Crystal  Symmetry  Case  Method  Remark  Calculated smallest direct gap [eV]  expt.
orthorhombic LaScO₃(100) surface  Pnma  film 8.6 angstroms in thickness  B3LYP  -  5.210  bulk LaScO3 (Pnma): band gap 6.0 eV (onset of optical conductivity)
Li₂HCl  R3̄m  -  r2SCAN meta-GGA  -  4.655  -
Hf₃SnSe₂S₆  C2/m  sheet, 2-layer  r2SCAN+rVV10  -  0.241  -
Ge-I(001) surface  -  21.3 Å thick hydrogen-passivated film  PBE+D3(BJ)  -  0.498  -
Bi₂O₂Se  I4/mmm  -  GLLB-SC  -  2.479  -
HfO₂  P4₂/nmc  -  PW91  -  4.630  HfO2 (phase not stated): smallest direct gap 5.9 eV
SrS  -  (001) film, thickness: approx. 12 Å  PBE0@PBE  -  4.340  -
LaYO₃  P3m1  -  PBE0@PBE  -  6.989  -
Bi₂Sb₂Te₅Se  Cm  -  DFT (PBE)  -  0.439  -
LiCl  P6₃mc  -  PBE+D3(BJ)  -  5.918  LiCl (rock salt, Fm-3m): band gap 9.4 eV (mostly low-temperature values)
B₂CSe  R3m  sheet, 4-layer  rev-vdW-DF2  doubtful: the gap is so narrow that the bands may be crossed or inverted  2.330  -
YN  -  (001) film, about 15 Å thick  PBE0@PBE  -  1.855  -
vacancy-ordered double perovskite Cs₂TiCl₆(111) surface  -  film 11.8 angstroms in thickness  DFT (PBE)  -  2.355  -
Ba₂SnO₄  -  (001) film, thickness: approx. 13 Å  HSE06@PBE  -  4.023  -
ZnGa₂S₄  -  (101) film, around 9 Å in thickness, indices relative to the ordered structure's axes, outermost S exchanged for Te  DFT-LDA  -  1.419  -
LiSbSe₂  P2₁/m  -  HSE06@PBE  doubtful: the step to a band edge, which was taken from another method's bands, may not hold here  0.411  -